HISS gives LaPdAs [I4$_{1}$md] a computed energy band gap of 0.0 eV.

WC gives ScLaPt$_{2}$Al$_{2}$ [P-3m1] (at 4 GPa) a computed energy band gap of 0.0 eV.

HSE06 gives MgCdS$_{2}$ [R3m] (at 6 GPa) a computed energy band gap of 3.2 eV.

HSE06 predicts that Pb$_{4}$SnSe$_{2}$Te$_{3}$ [R3m] (-1.5% biaxial strain in the (0001) plane) has a computed energy band gap of 0.4 eV.

r2SCAN gives FrCs$_{2}$I$_{2}$Br [Cm] a computed energy band gap of 4.3 eV.

HSE06 predicts that SrNiTeO$_{6}$ [P312] has a computed energy band gap of 3.2 eV.

HSE06 gives Al4NP2Bi [P-4m2] a computed energy band gap of 0.0 eV.

HSE06 gives In$_{5}$As$_{4}$Sb [I-4] a computed energy band gap of 0.3 eV.

LDA predicts that Ir$_{2}$Pt [Immm] (on the lattice of Ir2Ni) has a computed energy band gap of 0.0 eV.

r2SCAN predicts that Ga$_{3}$AlAsSb$_{3}$ [Cm] has a computed energy band gap of 0.4 eV.

HISS gives InAl$_{3}$Sb$_{4}$ [Pmm2] a computed energy band gap of 1.8 eV.

TM predicts that BeZn$_{2}$S$_{3}$ [P3m1] (at 1 GPa) has a computed energy band gap of 2.8 eV.

GLLB-SC gives B2AsSb [R3m] (+2.4% biaxial strain in the (0001) plane) a computed energy band gap of 1.2 eV.

HSE12 predicts that Sr2CuO3 [Immm] (+1.2% biaxial strain in the (001) plane) has a computed energy band gap of 0.0 eV. Measurements on unstrained Sr2CuO3 (Immm) find an optical gap of 1.5 eV (roughly, the absorption edge, at an unstated temperature).

LDA predicts that NbWAl [I4mm] (on the lattice of VWAl) has a computed energy band gap of 0.0 eV.

HSE06 gives ZrIrZnIn [F-43m] (remark: doubtful) a computed energy band gap of 0.2 eV.

HSE06 predicts that BaCaGa4O8 [Imm2] has a computed energy band gap of 4.9 eV.

HSE06 gives tetradymite Bi$_{2}$Te$_{2}$S a computed energy band gap of 0.7 eV. As measured, it has a band gap of 0.22 eV (polycrystal, from the Seebeck coefficient against temperature).

optPBE-vdW predicts that La3AuGa2 [P4/mmm] (-1.5% biaxial strain in the (001) plane) has a computed energy band gap of 0.0 eV.

LDA gives CaMnSi$_{2}$O$_{6}$ [R-3] (-1% uniaxial strain along [11-20]) a computed energy band gap of 1.1 eV.

DD-r2SCANH gives Sr$_{2}$CdAsSb [Cmc2$_{1}$] (+1.5% biaxial strain in the (010) plane) a computed energy band gap of 1.1 eV.

HSE12s gives AgPdP [F-43m] a computed energy band gap of 0.0 eV.

r2SCAN gives SrMg$_{2}$As$_{2}$ [P-3m1] a computed energy band gap of 1.7 eV.

r2SCAN predicts that Mg$_{2}$Be$_{3}$S$_{4}$Se [Imm2] has a computed energy band gap of 2.9 eV.